- hexagonal HgZnSe2 (P6_3mc, hexagonal): r2SCAN volume 26.0 Å³ per atom
- monoclinic Ag4Pb (C2/m, monoclinic): r2SCAN (remark: doubtful: the cells may differ in a second way, such as a distortion that only some of them made, so their differences needn't come from the stated change) volume 19.6 Å³ per atom
- NbW2Mo8 (C2/m), -0.8% biaxial strain in the (010) plane: HSE06 volume 15.5 Å³ per atom
- Pt2Al3 (P-3m1): r2SCAN volume 16.0 Å³ per atom
- monoclinic Cs4Se2TeS3 (Cc, monoclinic), P1 ordering, 62% unlike pairs: PET-MAD-S 1.6 (machine-learned potential) volume 38.2 Å³ per atom
- tetragonal silicon(IV) sulfide (I-42d, tetragonal), external pressure of 6 GPa: PET-MAD-S 1.6 (machine-learned potential) volume 19.1 Å³ per atom; vs expt.: SiS2 (I-42d) at ambient pressure: volume = 21.34 Å³/atom (diffraction)
- Pd2As (Cmc21): r2SCAN volume 15.7 Å³ per atom; vs expt.: volume = 14.98 Å³/atom (diffraction)
- trigonal W3S2Se4 (P3m1, trigonal): HSE06+D3 volume 20.0 Å³ per atom
- cubic LaHf (Pm-3m, cubic): PET-MAD-S 1.6 (machine-learned potential) volume 28.0 Å³ per atom
- tetragonal Mn2Ru3Pt2Ni3 (P4/mmm, tetragonal): PBEsol volume 12.6 Å³ per atom
- orthorhombic Zn2HgS2Te (Imm2, orthorhombic): MACE-MPA-0 (machine-learned potential) volume 24.9 Å³ per atom
- YInTi2O7 (Imma): PBEsol volume 11.4 Å³ per atom